Task: estimate the GGA-PBEsol result for Au1 Cu1 Ti1 [I4mm, No. 107].
Answer: electronic density of states near the Fermi level (within about 0.2 eV) 0.638 states/eV per atom, average Fermi velocity 1.880 10⁵ m/s, spin polarization around the Fermi energy 12.16 %, C11 178.8 GPa, C12 180.4 GPa and C13 125.0 GPa

Q: What does r²SCAN give for Mg2 Sn2 Sr1 [I4/mmm, No. 139] (+2.4% uniaxial strain along [110], other dimensions held)?
A: The lowest ω$_{opt}$(Γ) (< 0 if imaginary) is 43.99 cm-1.

Q: What does SevenNet-l3i5 (machine-learned potential) give for Ge1 Mg2 S6 Sn1 [R3, No. 146]?
A: The Hill shear modulus is 24.79 GPa, the Young's modulus E in the Hill approximation is 66.20 GPa, the C11 is 113.7 GPa, the C12 is 59.64 GPa, the C13 is 40.06 GPa and the C33 is 101.3 GPa.

Task: estimate the revTPSS result for Mo2 P3 [P$\bar{6}$m2, No. 187].
Answer: volume 15.3 Å³/atom

Task: estimate the PET-OMAD-S (machine-learned potential) result for AgCu2AsTe4 [I-42m] (+1.6% biaxial strain in the (001) plane, other dimensions held).
Answer: strain energy per atom 4.920 meV/atom and mean in-plane normal stress in the tension-positive convention 1.730 GPa

Task: estimate the MACE-MPA-0 (machine-learned potential) result for Ca2 Sr1 Te3 [Immm, No. 71].
Answer: volume 34.5 Å³/atom

Task: estimate the GGA-PBEsol result for Hg2GeSiAs4 [I-4] (+2% uniaxial strain along [001], other dimensions held).
Answer: computed energy gap 0.00 eV

Task: estimate the r²SCAN+rVV10 result for O4 Sr1 Y2 [Fd$\bar{3}$m, No. 227] (on the lattice of SrIn2O4).
Answer: computed energy gap 4.67 eV
Experiment gives unstrained O4 Sr1 Y2 (Pnma) a band gap of 6.1 eV (vacuum-ultraviolet reflectance).

Q: What does GGA-PBEsol give for Bi1 Cd2 Ga1 O6 [R3, No. 146]?
A: The C44 is 56.18 GPa, the ν$_{VRH}$ is 0.319, the longitudinal sound velocity v$_l$ (polycrystalline) is 5.273 km/s, the shear sound speed (polycrystalline) is 2.719 km/s and the θ$_D$^el is 393.4 K.

Task: estimate the HSE06 result for Cu2 In1 Pd3 [P$\bar{6}$m2, No. 187].
Answer: computed energy gap 0.00 eV

Task: estimate the r²SCAN result for Ca2 Cl3 O2 [C2/m, No. 12] (-3% uniaxial strain along [100]) (remark: without LO-TO splitting).
Answer: highest phonon wavenumber at q = 0 (without LO–TO splitting) 1158 cm-1

Q: What does optB88-vdW give for C2 Hf1 Zr2 [R$\bar{3}$m, No. 166] (remark: doubtful: it includes the strain energy of another functional's geometry)?
A: The E$_{form}$ is -0.90 eV per atom.

Q: What does HSEsol give for Cu2 O6 Si1 Sn1 [Pmm2, No. 25] (remark: not the ground state)?
A: The highest spin magnetic moment among all atomic sites is 0.764 Bohr magnetons.

Q: What does PET-OMAD-S (machine-learned potential) give for As2 Br1 Ca4 H1 [R$\bar{3}$m, No. 166]?
A: The E$_{form}$ is -1.22 eV per atom.

Task: estimate the LDA result for ZnHfN2 [I-42d].
Answer: CBM effective mass 0.61 m0

Task: estimate the PET-OMat-S (machine-learned potential) result for Si1 Ta1 Ti1 [Fmmm, No. 69].
Answer: lowest ω$_{opt}$(Γ) (< 0 if imaginary) 104.5 cm-1

Q: What does r²SCAN give for In2 S1 Sc2 [R$\bar{3}$m, No. 166] (-1.5% uniaxial strain along [11-20])?
A: The unit-cell parameter a is 3.527 Å, the unit-cell edge length c is 31.53 Å, the density is 5.207 g/cm³, the mean nearest-neighbour distance is 2.643 Å, the shortest bond length from Sc to its first coordination sphere is 2.523 Å and the maximum first-shell Sc–neighbour separation r$_{max}$ is 2.532 Å.

Task: estimate the MS-B86bl result for Ti3Co2Ga [P4/mmm].
Answer: volume 13.9 Å³/atom

Task: estimate the r²SCAN+D3(BJ) result for Ba1 Te4 Tl2 [Cccm, No. 66] (remark: doubtful: it includes the strain energy of another functional's geometry).
Answer: E$_{form}$ -0.71 eV per atom

Task: estimate the r²SCAN result for Al1 As3 In3 Sb1 [Pm, No. 6].
Answer: density 5.229 g/cm³, mean nearest-neighbour distance 2.587 Å, unit-cell parameter a 7.078 Å, unit-cell parameter b 4.308 Å, unit-cell edge length c 7.477 Å and conventional unit cell angle β 90.04 deg

Task: estimate the GGA-PBEsol result for Sc2 Se4 Sn1 [Fd$\bar{3}$m, No. 227] (remark: doubtful).
Answer: average electronic part of the relative permittivity 15.21, orientation-averaged phonon thermal conductivity at room temperature 1.077 W/m·K, mean phonon thermal conductivity κ$_{ph}$ at room temperature, excluding phonon-isotope scattering 1.083 W/m·K and polarization-averaged long-wavelength refractive index 3.900

Q: What does TM give for MgHf2O5 [Cmcm]?
A: The volume is 13.1 Å³/atom.

Q: What does HISS+SOC give for La1 Ni2 O1 P1 [Cmcm, No. 63]?
A: The computed energy gap is 0.00 eV.

Q: What does GGA-PBEsol give for Rb2Zn2OSe2 [C2/m]?
A: The E$_{form}$ is -1.12 eV per atom.